Calculated properties

According to PBE, zincite (ZnO) has a mean atomic volume of 12.3 A^3/atom. Experiment gives it a volume of 11.90 Å³/atom (293 K, diffraction).
At the MACE-MPA-0 (machine-learned potential) level, Hf4TiCN4 (R3m) ((0001)-plane biaxial strain: -3%) shows a mean atomic volume of 11.0 A^3/atom.
At the rigid-ion Morse (force field) level, ordered Mg0.125Zn0.875O (C2/m) ((001)-plane biaxial strain: +1%) shows a mean atomic volume of 9.2 A^3/atom.
At the SevenNet-0+D3(BJ) (machine-learned potential) level, ferruccite (NaBF4) shows a mean atomic volume of 12.0 A^3/atom. Measurements on NaBF4 (Cmcm) find a volume of 12.11 Å³/atom (diffraction).
According to PBE, ordered AlAs0.5Sb0.5 (R3m) (uniaxially strained by +1% along [11-20]) has a mean atomic volume of 27.0 A^3/atom.
At the CHGNet 0.3.0 (machine-learned potential) level, Ruddlesden-Popper Sr2TiO4 (pressurized to 2 GPa) shows a mean atomic volume of 13.7 A^3/atom. Experiment gives Sr2TiO4 (I4/mmm) at ambient pressure a volume of 13.58 Å³/atom (diffraction).
According to PET-OMat-S (machine-learned potential), ordered Cd0.5Zn0.5S (P3m1) has a mean atomic volume of 23.1 A^3/atom.
At the SevenNet-l3i5 (machine-learned potential) level, PbFe2SnO6 (P4/mmm) (pressurized to 1.5 GPa) shows a mean atomic volume of 11.6 A^3/atom.
At the GFN1-xTB (tight binding) level, CoNi4Si10 (Immm) ((001)-plane biaxial strain: +2.4%) shows a mean atomic volume of 14.9 A^3/atom.
At the PET-OMat-S (machine-learned potential) level, KLaSn2S6 (P4/mmm) shows a mean atomic volume of 25.5 A^3/atom.
According to WC, Co3Bi2Te2 (C2/m) has a mean atomic volume of 21.4 A^3/atom.
At the GFN1-xTB (tight binding) level, ordered W0.5Mo0.5S1.75Se0.25 (P3m1) ((0001)-plane biaxial strain: -2%) (remark: doubtful: it relaxed to a cell whose proportions differ from the given one's by over 8%) shows a mean atomic volume of 16.9 A^3/atom.